When Zn2Hg2SeTe3 (space group Pmm2) is calculated with N12, the Hill-averaged shear modulus G_H is 18.46 GPa, the aggregate Young's modulus Y (VRH) is 48.56 GPa, the highest zone-center phonon frequency of the computed cell is 175.2 1/cm, the ν_VRH is 0.315, the longitudinal sound velocity v_l (polycrystalline) is 3.162 km/s and the S-wave velocity of the polycrystalline material is 1.642 km/s.
When Sc3In3SnGe2Al3 (space group P-1, #2) is calculated with PET-OMat-S (machine-learned potential), the formation energy per atom is -0.32 eV atom⁻¹.
We ran DFT-PBEsol on TaVC (space group Cm, #8) and found that its bulk elastic modulus is 269 GPa.
We ran SG4 on InAlPBi (space group P-4m2) and found that its lowest q = 0 optical phonon frequency ν_opt (minus sign if imaginary) is 25.82 1/cm.
When ScZrRuCo (space group P4mm, #99) (+1.2% biaxial strain in the (100) plane) is calculated with DFT-HSE06, the lowest q = 0 optical phonon frequency ν_opt (minus sign if imaginary) is 127.9 1/cm.
We ran HLE16 on Cu2GaAlTe2Se2 (space group C2, #5) and found that its ⟨ε_∞⟩ is 7.090 and its orientationally averaged refractive index in the long-wavelength limit is 2.663.
When Ti2Rh (space group I4/mmm, #139) (-1.2% biaxial strain in the (001) plane) is calculated with HISS, the cell volume per atom is 14.8 Å³ per atom.
We ran DFT (LDA) on IrRh3 (space group P4/mmm, #123) and found that its cell volume per atom is 13.4 Å³ per atom.
When Pt2Pd3 (space group I4/mmm, #139) (+1.5% biaxial strain in the (110) plane) is calculated with LAK, the electronic density of states near the Fermi level (within about 0.2 eV) is 1.806 states/eV per atom.
We ran DFT-PBEsol on FeO (space group P42/mmc, #131) (on the lattice of CuO) (remark: without LO-TO splitting) and found that its maximum zone-center phonon frequency (no LO-TO splitting) is 557 1/cm. As measured, unstrained FeO (rock salt, Fm-3m) has a highest zone-centre phonon of 320 cm⁻¹ (inelastic neutron scattering).
When ordered Mg0.5Zn0.5Te (space group Pmn21, #31) is calculated with rSCAN, the formation energy per atom is -0.79 eV atom⁻¹.
When SeS2 (space group P1) is calculated with rVV10 (remark: doubtful: it relaxed to a cell whose proportions differ from the given one's by over 8%; without LO-TO splitting), the maximum zone-center phonon frequency (no LO-TO splitting) is 422 1/cm.
We ran DFT-PBEsol on CsNaS (space group P4/nmm, #129) and found that its formation energy per atom is -1.10 eV atom⁻¹.
We ran DFT-r2SCAN on Sc2In2YN5 (space group R3m, #160) and found that its lowest q = 0 optical phonon frequency ν_opt (minus sign if imaginary) is 80.57 1/cm and its lattice contribution to the thermal conductivity normal to the c axis at 300 K is 10.39 W/(m·K).
We ran DFT-r2SCAN on NbRuSi (space group P-6m2, #187) (+3% biaxial strain in the (10-10) plane, other dimensions held) and found that its electronic density of states near the Fermi level (within about 0.2 eV) is 0.547 states/eV per atom, its Fermi velocity averaged over the Fermi surface is 5.155 10⁵ m/s, its E_strained − E_unstrained is 39.61 meV per atom and its average in-plane normal stress (+ tensile, − compressive) is 13.26 GPa.
We ran DFT-r2SCAN on CsYHgF6 (space group P312, #149) (+2% uniaxial strain along [0001]) and found that its E_strained − E_unstrained is 0.364 meV per atom and its tension-positive uniaxial stress is 0.262 GPa.
We ran DFT-r2SCAN on LaGa4 (space group I4/mmm) and found that its calculated density is 6.788 g/cm^3, its mean nearest-neighbour (NN) spacing is 2.700 angstrom, its unit-cell parameter a is 4.505 angstrom, its lattice parameter c is 10.07 angstrom and its average of the 16 shortest interatomic distances from the La site is 3.397 angstrom.
When AlMoPt6 (space group P4/mmm, #123) is calculated with DFT-r2SCAN, the calculated density is 17.86 g/cm^3, the mean nearest-neighbour (NN) spacing is 2.761 angstrom, the unit-cell parameter a is 3.910 angstrom, the lattice parameter c is 7.865 angstrom and the average of the 12 shortest interatomic distances from the Al site is 2.779 angstrom.
We ran MACE-MPA-0 (machine-learned potential) on SrMg3La2 (space group P4/mmm, #123) and found that its cell volume per atom is 32.7 Å³ per atom.
When NaDyS2 (space group R-3m, #166) (-2% biaxial strain in the (11-20) plane) is calculated with DFT-PBEsol, the electronic density of states near the Fermi level (within about 0.2 eV) is 1.468 states/eV per atom, the Fermi velocity averaged over the Fermi surface is 0.464 10⁵ m/s, the degree of spin polarisation around E_F is -100 %, the maximum local spin moment is 4.820 μB, the E_strained − E_unstrained is 5.603 meV per atom and the average in-plane normal stress (+ tensile, − compressive) is -2.116 GPa.
When Y4Fe4BC3 (space group I4mm, #107) is calculated with DFT-PBEsol, the longitudinal sound velocity v_l (polycrystalline) is 5.603 km/s, the S-wave velocity of the polycrystalline material is 3.337 km/s and the θ_D^el is 449.6 K.
When Nb5Mo (space group Cmmm, #65) (-1.2% uniaxial strain along [010]) is calculated with MACE-MPA-0 (machine-learned potential), the E_strained − E_unstrained is 0.158 meV per atom and the tension-positive uniaxial stress is -0.297 GPa.
When Na2GeMoN4 (space group I-4, #82) (+1.6% uniaxial strain along [001]) is calculated with DFT-r2SCAN, the cell volume per atom is 14.2 Å³ per atom.
We ran PET-OMat-S (machine-learned potential) on ZrIr (space group Cmcm) and found that its formation energy per atom is -0.82 eV atom⁻¹.